Calculated properties

Experiment gives RbScO2 (P63/mmc) a volume of 14.63 Å³/atom (diffraction). At the PET-OMAD-S (machine-learned potential) level, RbScO₂ (#194) shows a volume per atom of 14.3 A^3/atom. According to r2SCAN meta-GGA, HgSnZn₂Te₄ (#82) has a volume per atom of 34.1 A^3/atom. According to r2SCAN meta-GGA, TiOs2Sn (Fm-3m) has a volume per atom of 15.5 A^3/atom. According to DFT-LDA, CsRb2MgI5 (Immm) has a volume per atom of 43.1 A^3/atom. According to r2SCAN meta-GGA, diindium selenide (#164) has a volume per atom of 27.6 A^3/atom. At the HISS+SOC level, MgLaAgGe₂ (#22) shows a volume per atom of 21.4 A^3/atom. At the vdW-DF3-opt1 level, Sc₅N₄ (#166) shows a volume per atom of 12.7 A^3/atom. According to PET-OMAD-S (machine-learned potential), Ti₆ZnSi (#200) has a volume per atom of 15.2 A^3/atom.